DFT results

formula & symmetry & functional & V/N [Å^3/atom] & measured \\
\hline
trigonal S & P3$_1$21, no. 152 & PET-MAD-S 1.6+D3(BJ) (machine-learned potential) & 25 & S (Fddd): volume 25.78 Å³/atom (diffraction) \\
monoclinic GeHfSiO$_6$ & P2, no. 3 & MACE-MPA-0 (machine-learned potential) & 18 & - \\
monoclinic HfSSe & Cm, no. 8 & MACE-MPA-0+D3(BJ) (machine-learned potential) & 23 & - \\
rhombohedral AlInO$_3$ & R3c, no. 161 & DFT (LDA) & 10 & - \\
ZrV2H4 & I41/a & PET-OMat-S (machine-learned potential) & 8 & - \\
hexagonal Ni$_6$PSn$_2$ & P$\bar{6}$2m, no. 189 & DFT (PBE) & 14 & - \\
Bi5SbTe9 & Cm & r2SCAN+D3(BJ) & 35 & - \\
hexagonal SnCu$_2$Li & P6$_3$/mmc, no. 194 & DFT (PBE) & 16 & - \\
orthorhombic Mo$_3$PtTe$_8$ & Pmm2, no. 25 & rVV10 & 27 & - \\
trigonal W$_2$ReO$_9$ & P$\bar{3}$m1, no. 164 & DFT (PBEsol) & 13 & - \\
HfTiTaNbB8 & Pmmm & SevenNet-0 (machine-learned potential) & 9 & - \\
Sn3GeO8 & P2 & rev-vdW-DF2 & 12 & - \\
FeCoPtNi & Cm & DFT (PBEsol) & 12 & - \\
CsTlClI & P4mm & DFT (PBE) & 48 & - \\
bcc Ba & - & DFT (PBE) & 57 & volume 63.44 Å³/atom (300 K, diffraction) \\
trigonal Ge$_3$C & P3m1, no. 156 & PET-MAD-S 1.6 (machine-learned potential) & 17 & - \\
orthorhombic CdAs & Pbca, no. 61 & DFT (PBEsol) & 23 & - \\
orthorhombic Ti$_2$ZrHfSr$_4$O$_{12}$ & Pmm2, no. 25 & MACE-MPA-0 (machine-learned potential) & 14 & - \\
CeNi2SiGe & I4mm & PET-OMat-S (machine-learned potential) & 16 & - \\
cubic Co & Fm$\bar{3}$m, no. 225 & SevenNet-0 (machine-learned potential) & 11 & volume 11.13 Å³/atom (291 K, diffraction) \\
BaCu2O2 & I41/amd & SevenNet-l3i5 (machine-learned potential) & 17 & volume 16.48 Å³/atom (diffraction) \\
Ni2TlS2 & I4/mmm & DFT (PBEsol) & 17 & volume 18.36 Å³/atom (diffraction) \\
cubic MoCr$_3$ & Fm$\bar{3}$m, no. 225 & DFT (PBE) & 13 & - \\
Al2S3 & R-3c & DFT (PBE) & 18 & - \\
tetragonal Pb$_2$TeSe & P4/mmm, no. 123 & PET-MAD-S 1.6 (machine-learned potential) & 33 & - \\
monoclinic Ga$_2$In$_3$Al$_5$As$_{10}$ & Pm, no. 6 & DFT (PBEsol) & 24 & - \\
monoclinic Al$_2$In$_4$P$_5$As & Pm, no. 6 & DFT (PBEsol) & 24 & - \\
orthorhombic Ag$_4$KCs$_3$O$_4$ & Imm2, no. 44 & MACE-MPA-0 (machine-learned potential) & 27 & - \\
rh-In$_2$O$_3$ & - & revPBE & 14 & volume 12.61 Å³/atom (diffraction) \\
orthorhombic Al$_2$InSbAs$_2$ & Imm2, no. 44 & DFT (r2SCAN) & 27 & - \\
orthorhombic Al$_6$Ag$_3$Nb$_4$Si$_3$ & Pmm2, no. 25 & DFT (PBE) & 16 & - \\
trigonal In$_2$PAs & P3m1, no. 156 & DFT (PBE) & 28 & - \\